First-principles data

Calculations on Sr2Ti2Bi2OF2 in I4/mmm with r2SCAN+SOC yield a volume of 20.2 Å³ per atom.
Calculations on SnSSe in No. 216 with DFT-HSE06 yield a volume of 25.4 Å³ per atom.
Calculations on Co2Pt3 in No. 69 with EAM (force field) yield a volume of 13.3 Å³ per atom.
With HSEsol, we obtain for Ta3VPt4 in No. 42 a volume of 15.4 Å³ per atom.
With PET-MAD-S 1.6+D3(BJ) (machine-learned potential), we obtain for MgCuP in No. 186 a volume of 14.4 Å³ per atom.
With PET-MAD-S 1.6 (machine-learned potential), we obtain for NaAgCdSe2 in No. 156 a volume of 24.1 Å³ per atom.
With SevenNet-l3i5 (machine-learned potential), we obtain for Cr6IrRh in No. 200 a volume of 12.5 Å³ per atom.
Calculations on CuAgAu2In2Al2Te8 in No. 5 with PET-OMAD-S (machine-learned potential) yield a volume of 30.5 Å³ per atom.
Calculations on tin carbide in No. 166 with DFT-PBEsol yield a volume of 16.4 Å³ per atom.
With DFT-PBEsol, we obtain for Ta3VCu2 in Amm2 a volume of 14.9 Å³ per atom.
Calculations on CsRbMg2P2 in No. 99 with DFT-r2SCAN yield a volume of 28.1 Å³ per atom.
Calculations on Ta5Mo in No. 164 with DFT-r2SCAN yield a volume of 17.6 Å³ per atom.
With DFT-PBEsol, we obtain for HgSnS in No. 156 (remark: doubtful: it relaxed to a cell whose proportions differ from the given one's by over 8%) a volume of 24.9 Å³ per atom.
Calculations on BaMg6AgAu3 in Amm2 with PET-OMAD-S (machine-learned potential) yield a volume of 21.5 Å³ per atom.
Experiment gives K2NaBP2 (C2/m) a volume of 27.16 Å³/atom (diffraction). Calculations on K2NaBP2 in C2/m with DFT-r2SCAN yield a volume of 27.0 Å³ per atom.
Calculations on Rb2ZrBr5Cl in No. 107 with MS1 yield a volume of 35.8 Å³ per atom.
With MACE-MPA-0+D3(BJ) (machine-learned potential), we obtain for LuSc3H4O4Se4 in Cm a volume of 14.3 Å³ per atom.
Calculations on V4NiRh3 in No. 38 with DFT-r2SCAN yield a volume of 13.1 Å³ per atom.
Calculations on MgZrZn2 in No. 225 with r2SCAN+D3(BJ) yield a volume of 17.1 Å³ per atom.
With DFT-PBEsol, we obtain for Tl3In5Te4 in No. 156 a volume of 31.4 Å³ per atom.
Calculations on Na4InBr5 in I4/m with PET-MAD-S 1.6+D3(BJ) (machine-learned potential) yield a volume of 27.7 Å³ per atom.
Calculations on FePt4Zn in No. 123 with DFT-PBEsol yield a volume of 14.1 Å³ per atom.
Calculations on Y3PdZn2 in No. 123 with DFT-PBEsol yield a volume of 21.4 Å³ per atom.
With DFT-PBEsol, we obtain for YAu3 in No. 59 a volume of 19.1 Å³ per atom.
Calculations on Zn3CdO8 in No. 148 with DFT-PBEsol yield a volume of 10.3 Å³ per atom.
With DFT-HSE06, we obtain for Cd3HgS2Te2 in No. 156 a volume of 30.3 Å³ per atom.
Calculations on Fe7Co in P4/mmm with rSCAN yield a volume of 11.5 Å³ per atom.
Calculations on Be3ZnTe4 in No. 215 with DFT-HSE06 yield a volume of 23.9 Å³ per atom.
With PET-OMat-S (machine-learned potential), we obtain for Ta2W3Si10 in No. 12 a volume of 14.1 Å³ per atom.
Experiment gives VOCl (Pmmn) a volume of 16.44 Å³/atom (diffraction). Calculations on vanadium(III) oxide chloride in No. 59 with rev-vdW-DF2 yield a volume of 16.2 Å³ per atom.
In experiments on AgNO3 (Pbca), the volume is 12.97 Å³/atom (diffraction). With PET-OMAD-S (machine-learned potential), we obtain for silver(I) nitrate in No. 18 a volume of 13.0 Å³ per atom.
With DFT-PBEsol, we obtain for VW3CN3 in No. 156 a volume of 9.7 Å³ per atom.